{"formula": "BaCaO8W2", "sg": "I-4, tetragonal", "case": "pressure: 15 GPa", "xc": "DFT-r2SCAN", "atomic volume [Å3/atom]": 12.9}
{"formula": "cubic barium titanium oxide", "sg": "Pm-3m, cubic", "case": "pressure: 4 GPa, initial space group: Imma", "xc": "DFT-PBEsol", "atomic volume [Å3/atom]": 12.3, "measured": "BaTiO3 (Pm-3m) at ambient pressure: volume 12.86 Å³/atom (diffraction)"}
{"formula": "scheelite-type hafnium orthosilicate", "xc": "PW91", "atomic volume [Å3/atom]": 9.9, "measured": "HfSiO4 (I41/amd): volume 10.73 Å³/atom (diffraction)"}
{"formula": "AsBi2ClLu2", "sg": "P3m1, trigonal", "case": "pressure: 2 GPa", "xc": "PBE+D3(BJ)", "atomic volume [Å3/atom]": 26.2}
{"formula": "CN4Ta4V", "sg": "Cm, monoclinic", "case": "-3% uniaxial strain parallel to [001]", "xc": "PET-MAD-S 1.6 (machine-learned potential)", "atomic volume [Å3/atom]": 10.3}
{"formula": "AlAsO4 (aluminium arsenate)", "sg": "I-4, tetragonal", "xc": "DFT-PBE", "atomic volume [Å3/atom]": 17.0, "measured": "AlAsO4 (P3121): volume 13.66 Å³/atom (diffraction)"}
{"formula": "NbOS", "sg": "Cmmm", "case": "at 6 GPa", "xc": "PET-OMAD-S (machine-learned potential)", "atomic volume [Å3/atom]": 14.7}
{"formula": "TiTaC2", "sg": "P4/mmm", "case": "+2% uniaxial strain along [100]", "xc": "DFT-r2SCAN", "atomic volume [Å3/atom]": 10.8}